DFT results

With SevenNet-0 (machine-learned potential), we obtain for CuLaP (space group P63/mmc, #194) a shear modulus (Hill average) of 23.24 GPa, a Young's modulus (Hill average) of 63.74 GPa, an elastic constant C11 of 119.5 GPa, an elastic constant C12 of 69.63 GPa, an elastic constant C13 of 64.08 GPa and an elastic constant C33 of 110.1 GPa.

Calculations on In3PSb2 (space group Pmm2, #25) with CAM-B3LYP (remark: doubtful) yield a calculated band gap of 2.15 eV.

Calculations on Pd3Pt (space group P-6m2, #187) with rSCAN yield a density of states within about 0.2 eV of the Fermi level of 2.068 states/eV per atom and a mean Fermi velocity of 2.604 10⁵ m/s.

With r2SCAN+D3(BJ), we obtain for AlInSe3 (space group C2/m, #12) a lowest optical phonon at the zone centre (negative if imaginary) of 35.29 cm⁻¹.

Calculations on Ni3Pd2CrP3 (space group Amm2, #38) with PBEsol yield a density of states within about 0.4 eV of the Fermi level of 0.454 states/eV per atom, a spin polarisation near the Fermi level of 6.78 %, a shear modulus (Hill average) of 69.00 GPa, a Young's modulus (Hill average) of 186.5 GPa, a highest zone-centre vibration of the computed cell of 386.4 cm⁻¹ and a largest spin moment on one atom of 1.584 μB.

Calculations on ordered Mg0.4Zn0.6Se (space group I-4m2, #119) with r2SCAN+D4 yield a mean electron effective mass of 0.16 electron masses.

Experimentally, unstrained MgTe (F-43m) has a band gap of 3.6 eV. With HSE06, we obtain for B1 MgTe (+4.5% biaxial strain parallel to (111)) a calculated band gap of 0.56 eV.

With PET-OMAD-S (machine-learned potential), we obtain for SrAg2SiS3Se (space group P1) a shear modulus (Hill average) of 18.22 GPa, a Young's modulus (Hill average) of 48.54 GPa, a Poisson's ratio (Hill average) of 0.332, a longitudinal speed of sound in a polycrystal of 3.881 km/s, a transverse speed of sound in a polycrystal of 1.947 km/s and an elastic Debye temperature of 232.5 K.